First-principles data

| Crystal | Space group | Case | Theory | Remark | Result | expt. |
|---|---|---|---|---|---|---|
| intermetallic ScTaMo2 | P2/m, No. 10 | - | PET-OMAD-S (machine-learned potential) | without LO-TO splitting | highest-frequency Γ mode without LO–TO splitting 264 1/cm | - |
| barium strontium hafnium oxide Ba2SrHf3O9 | Cmmm, No. 65 | - | SevenNet-l3i5 (machine-learned potential) | - | formation energy -3.38 eV atom⁻¹ | - |
| SnGeSi2O8 | P1 | - | LDA | - | volume 13.7 Å³ per atom | - |
| cadmium telluride CdTe | - | - | PW91 | without LO-TO splitting | highest-frequency Γ mode without LO–TO splitting 131 1/cm | highest zone-centre phonon = 141 cm⁻¹ (Raman scattering) |
| hafnium titanium iridium silicide Hf2TiIrSi4 | Pm, No. 6 | -0.75% uniaxial strain along [010] | r2SCAN | - | density of states within about 0.2 eV of the Fermi energy 0.402 states/eV per atom; E(ε) − E(0) 0.443 meV atom⁻¹; uniaxial tensile stress (negative in compression) -1.274 GPa | - |
| Cu2AlGaO4 | P312 | - | PBEsol | - | density ρ 5.725 g/cm^3; average nearest-neighbor distance ⟨dNN⟩ 1.875 angstrom; lattice parameter along the a axis 5.045 angstrom; c-axis lattice parameter 11.36 angstrom | - |
| hafnium tungsten titanium oxide HfWTi2O8 | Pmm2, No. 25 | -0.75% biaxial strain in the (001) plane | PBEsol | - | density of states within about 0.4 eV of the Fermi energy 0.138 states/eV per atom; E(ε) − E(0) 1.043 meV atom⁻¹; average in-plane stress (tensile positive) -1.315 GPa | - |
| SSeZn2 | P-4m2, No. 115 | - | PBEsol | - | energy difference ΔE with respect to the R3m ordered configuration -2.639 meV atom⁻¹ | - |